Calculated properties

Rb$_{2}$TeBr$_{3}$ClI$_{2}$ (Cm) / HSE06 hybrid DFT / volume 40.1 Å³/atom
TiCuAl3 (P3m1) / EAM (force field) / volume 17.6 Å³/atom
BiPd$_{6}$Y (P4/mmm) / PET-OMAD-S (machine-learned potential) / volume 16.7 Å³/atom
Ag$_{4}$LaSi$_{2}$ (P2/m) / PET-OMAD-S (machine-learned potential) / volume 18.4 Å³/atom
A15 V3Sn (Pm-3n) / HISS / volume 14.6 Å³/atom [measured: volume 15.23 Å³/atom (diffraction)]
HgZnCd$_{4}$S$_{6}$ (Cm) / optB88-vdW / volume 25.1 Å³/atom
Cd$_{3}$PbSe$_{2}$S$_{2}$ (Pmm2) / r2SCAN meta-GGA / volume 29.5 Å³/atom
Zn$_{3}$Au$_{2}$Nb (P4/mmm) / MACE-MPA-0 (machine-learned potential) / volume 16.1 Å³/atom
RbLiZnS2 (F222) / HSE06 hybrid DFT / volume 21.9 Å³/atom
Sc2Hf3N4 (P-3m1) / DFT (PBEsol) / volume 12.5 Å³/atom
Rh3Pt (I4/mmm) / PET-MAD-S 1.6 (machine-learned potential) / volume 14.1 Å³/atom
Pt$_{8}$Rh (I4/mmm) / r2SCAN+SOC / volume 15.1 Å³/atom
Ge$_{4}$Zn$_{2}$O$_{4}$Br$_{3}$Cl (P1) / rev-vdW-DF2 / volume 18.7 Å³/atom
Zr$_{4}$AsSeS$_{4}$ (Cm) / DFT (PBEsol) / volume 21.0 Å³/atom
V2Pt3Zn (P4/mmm) / MACE-MPA-0 (machine-learned potential) / volume 14.3 Å³/atom
ZrMoGe (Pnma) / DFT (PBEsol) / volume 17.1 Å³/atom